DFT results

Hf₂Ta₃C₅ in I4/mmm, #139 was studied in r²SCAN, where its magnetization M equals 0.00 μB per atom.
Na₃Fe₄O₈ in C2/m, #12 was studied in r²SCAN, where its formation energy from the elements equals -1.68 eV/atom.
Within r²SCAN, silver(II) fluoride in Cmce, #64 is found to have a calculated Eg^dir of 0.91 eV. When AgF2 (alpha-AgF2, Pbca) is measured, the band gap is 2.2 eV (ceramic, spectroscopic ellipsometry).
orthorhombic cobalt diselenide in Pnnm, #58 was studied in r²SCAN, where its magnetization M equals 0.33 μB per atom.
half-Heusler HfIrSb was studied in GGA-PBE, where its V/N equals 21.2 Å3/atom.
Within r²SCAN, Hf₂NiSiP in P6₃/mmc, #194 is found to have a V/N of 16.1 Å3/atom.
Within r²SCAN, TiGeO₄ in Cmmm, #65 is found to have a V/N of 9.9 Å3/atom.
Heusler YPd₂Sb was studied in r²SCAN+rVV10, where its V/N equals 19.1 Å3/atom.